DFT results

YbNi2Si2 (I4/mmm), -0.75% biaxial strain in the (100) plane; DFT (r2SCAN); volume 14.5 Å3/atom
Li3TaSSe3 (R3m); DFT (r2SCAN); volume 30.0 Å3/atom
PdAuIn2 (P-3m1); rSCAN; volume 21.3 Å3/atom
LaInTe2 (R3m); PET-OMat-S (machine-learned potential); volume 38.4 Å3/atom
MoCu (Pmma); N12; volume 13.6 Å3/atom
BaPdAs2 (Cmcm); DFT (r2SCAN); volume 23.6 Å3/atom
YLaNi4Ga2 (P-6m2); SevenNet-l3i5 (machine-learned potential); volume 17.5 Å3/atom
antiperovskite Mg3NSb; DFT (PBEsol); volume 16.3 Å3/atom
NOIF4 (I4cm), at 3 GPa; SCAN+rVV10; volume 13.9 Å3/atom
CaMg2Ni2 (I4/mmm); DFT (r2SCAN); volume 18.9 Å3/atom
ScHf3C2S2 (P3m1); r2SCAN+SOC; volume 14.9 Å3/atom
In3PAsBi (Imm2); DFT (PBEsol); volume 30.1 Å3/atom
YFe2SiP (I4mm); r2SCAN+rVV10; volume 14.0 Å3/atom
LiZn2GaAl (I-4m2); PET-MAD-S 1.6 (machine-learned potential); volume 17.2 Å3/atom
Li2TiF6 (lithium hexafluorotitanate) (P-31m); vdW-DF2; volume 10.6 Å3/atom; vs lab value: Li2TiF6 (P42/mnm): volume 10.64 Å³/atom (diffraction)
MgY2Rh2 (Immm), at 1.5 GPa; DFT (r2SCAN); volume 20.5 Å3/atom
Ta2C (tantalum hemicarbide) (R-3m); DFT (LDA); volume 13.5 Å3/atom; vs lab value: Ta2C (P-3m1): volume 13.77 Å³/atom (293 K, diffraction)
Ga4TiO8 (C2/m); HSEsol; volume 10.9 Å3/atom
CsPbCl3 (cesium lead chloride) (I4/mcm); DFT (PBEsol); volume 34.4 Å3/atom; vs lab value: CsPbCl3 (Pm-3m): volume 35.22 Å³/atom (diffraction)
InAl5As3P3 (P3m1), -1% biaxial strain in the (0001) plane; PET-OMAD-S (machine-learned potential); volume 22.1 Å3/atom
Pb2CdSn3S6 (C2/m); optB88-vdW; volume 26.1 Å3/atom
Zr2RuSi2 (P4/mbm); DFT (PBEsol); volume 16.3 Å3/atom
ordered Cd0.6Zn0.4S0.8Te0.2 (Imm2); optB88-vdW; volume 25.3 Å3/atom
Mo6B3C (Amm2); DFT (LDA); volume 10.8 Å3/atom